DFT results

Formula	Symmetry	System	experimental value	Method	Result
Zr6C2O	Pnnm	(112) surface	-	r2SCAN meta-GGA	surface energy 1.98 J/m²
(0001)-oriented Sn2P2S6 surface	R-3, #148	-	-	band alignment in G0W0 (on r²SCAN's bands)	ionisation energy by G0W0 6.56 eV; electron affinity by G0W0 at the most stable face 4.17 eV
CaGaAlSe4	P4/nbm, #125	-	-	r2SCAN meta-GGA	energy of formation -1.28 eV per atom
Gd3N2S	P-3m1, #164	-	-	r2SCAN meta-GGA	density 8.47 g/cm³; energy above competing phases -6 meV/atom; cohesive energy 6.05 eV/atom; states at Fermi level 0.19 per eV per atom
GaSn2Bi	R3m, #160	-	-	r²SCAN+rVV10	density 6.43 g/cm³; cohesive energy 3.11 eV/atom; states at Fermi level 0.05 per eV per atom
YCuTe2	P2/m	-	-	the study of doping limits (r²SCAN, against HSE06's band edges)	n-type doping limit below the conduction-band bottom 0.499 eV; p-type doping limit above the valence-band top -0.25 eV
HoVO3	Pnma, #62	-	volume = 11.35 Å³/atom (diffraction)	HSE06 hybrid DFT	volume 11.1 Å³ per atom
CaHf7O15	P1, #1	-	-	r2SCAN meta-GGA	density 9.46 g/cm³; energy above competing phases 58 meV/atom; cohesive energy 7.59 eV/atom
tetragonal Zr2Fe	-	-	-	r2SCAN meta-GGA	elongation of the equilibrium shape 1.05; flatness of the equilibrium shape 1; share of the equilibrium shape on its main form of face 44.4 %; mean surface energy of the equilibrium shape 1.77 J/m²; formation energy of a 5 nm particle 0.270 eV per atom; sphericity of the equilibrium shape 0.98
V5Ga2C3	R-3m, #166	neutral Ga vacancy (Vac_Ga)	-	r2SCAN meta-GGA	change of the net moment by a vacancy 0.00 μB
Nb3Mo7	C2/m	(401) surface	-	r²SCAN+rVV10	work function 3.90 eV
LuCuIn	P-62m, #189	-	-	r2SCAN meta-GGA	energy of formation -0.46 eV per atom
Sc7Au2Te2	Imm2, #44	-	-	HSE06 hybrid DFT	calculated band gap 0.00 eV
Sr2InTaO6	I4/m	-	-	r2SCAN meta-GGA	elongation of the equilibrium shape 1.07; flatness of the equilibrium shape 1; share of the equilibrium shape on its main form of face 17 %; mean surface energy of the equilibrium shape 1.349 J/m²; formation energy of a 5 nm particle -2.826 eV per atom; sphericity of the equilibrium shape 0.95
FeIrO4	Cmmm	-	-	r2SCAN meta-GGA	net moment 0.52 μB per atom
Ba2SrUO6	P2_1/c, #14	-	-	r²SCAN+rVV10	shear modulus 41 GPa; Young's modulus 109 GPa